Formula, Space group, Case, expt., Functional, Result
chalcopyrite silver gallium ditelluride, -, -, volume 29.51 Å³/atom (diffraction), r2SCAN meta-GGA, volume 30.7 Å³/atom
orthorhombic Sc3Cu4Si4, #71, (114) slab, -, DFT (PBEsol), surface energy 1.83 J/m2